Simulation summary

Task: estimate the LDA result for As₃GaIn₂ in P3m1.
Answer: atomic volume 25.9 Å³ per atom

Task: estimate the GGA-PBEsol result for tetragonal BaTiO3 in P4mm (at 4 GPa).
Answer: atomic volume 12.3 Å³ per atom
As measured, BaTiO3 (P4mm) at ambient pressure has a volume of 12.81 Å³/atom (298 K, diffraction).

Q: What does SevenNet-0 (machine-learned potential) give for Mg₃NiO₄ in Pm-3m?
A: The atomic volume is 9.6 Å³ per atom.

Q: What does GFN1-xTB (tight binding) give for zinc-blende gallium(III) arsenide in F-43m?
A: The atomic volume is 24.1 Å³ per atom.
Experimentally, it has a volume of 22.59 Å³/atom (diffraction).

Task: estimate the GGA-PBE result for CTaTi in P3m1.
Answer: atomic volume 13.5 Å³ per atom

Task: estimate the SevenNet-0 (machine-learned potential) result for Br₅CoCs₃ in I4/mcm (biaxially strained by -2% in the (001) plane).
Answer: atomic volume 40.7 Å³ per atom
As measured, unstrained Br5CoCs3 (I4/mcm) has a volume of 37.39 Å³/atom (diffraction).

Q: What does GGA-PBE give for CdMnO₂ in R-3m?
A: The atomic volume is 12.4 Å³ per atom.

Task: estimate the rigid-ion Morse (force field) result for Mg₂O₃Zn in P-6m2 (+1.2% axial strain in the [1-100] direction).
Answer: atomic volume 11.1 Å³ per atom

Task: estimate the RPBE result for Cd2SnO4 in Pbam.
Answer: atomic volume 13.8 Å³ per atom
In the lab, it shows a volume of 12.51 Å³/atom (diffraction).

Task: estimate the PET-OMAD-S (machine-learned potential) result for Al₂Sn in Immm (at a pressure of 1 GPa).
Answer: atomic volume 19.6 Å³ per atom

Task: estimate the GGA-PBE result for AlB₄Nb in Pmmm.
Answer: atomic volume 8.9 Å³ per atom

Task: estimate the MACE-MPA-0 (machine-learned potential) result for Ge₂NbO₆Sb in Amm2.
Answer: atomic volume 16.5 Å³ per atom